Calculated properties

DFT (LDA) run on cubic scandium(III) chloride (Pm-3m, #221) finished: static dielectric constant = 18
DFT-PBEsol run on monoclinic Ca4Si2SeS7 (Pm, #6) finished: static dielectric constant = 12
DFT-PBEsol run on tetragonal NaCu2VSe4 (P-42m, #111) (remark: doubtful) finished: static dielectric constant = 7
DFT-PBEsol run on Cs2BiOF5 (I4mm) finished: static dielectric constant = 7
DFT-PBEsol run on orthorhombic CsNaMg2AsP (Imm2, #44) (remark: doubtful) finished: static dielectric constant = 14
DFT-r2SCAN run on alpha-PbBiVO5, 7.5 GPa finished: static dielectric constant = 29
DFT-r2SCAN run on rock-salt silver(I) bromide finished: static dielectric constant = 12 [expt.: static permittivity = 12.4 (bromirite)]
DFT-PBEsol run on MgAgCl3 (R-3) finished: static dielectric constant = 9
DFT-r2SCAN run on tetragonal Li2BaTiO4 (I-42m, #121) finished: static dielectric constant = 11
DFT-r2SCAN run on tetragonal LiHg2BSe4 (I-4, #82), under biaxial strain of +1.5% in the (001) plane (remark: doubtful) finished: static dielectric constant = 18
DFT-r2SCAN run on hexagonal BaHOI (P6_3mc, #186) finished: static dielectric constant = 7
DFT-r2SCAN run on orthorhombic strontium dioxide (Cmcm, #63) finished: static dielectric constant = 6
DFT-PBEsol run on orthorhombic lutetium orthotantalate (Cmc2_1, #36), in the LaTaO4 lattice finished: static dielectric constant = 34 [expt.: unstrained LuTaO4 (M'-type fergusonite, P2/a, P2/c): static permittivity = 16.2 (ceramic, 300 K, infrared reflectivity fit)]
DFT-r2SCAN run on MgAl2O4 (Cmcm), +0.5% uniaxial strain along [001] finished: static dielectric constant = 14 [expt.: unstrained MgAl2O4 (spinel, Fd-3m): static permittivity = 8.4 (single crystal, 100 Hz to 100 kHz)]
DFT-PBEsol run on monoclinic Rb2NaInBr4 (P2/m, #10) finished: static dielectric constant = 10
DFT-r2SCAN run on CsAgO2 (C2/c), on the lattice of RbAgO2 finished: static dielectric constant = 6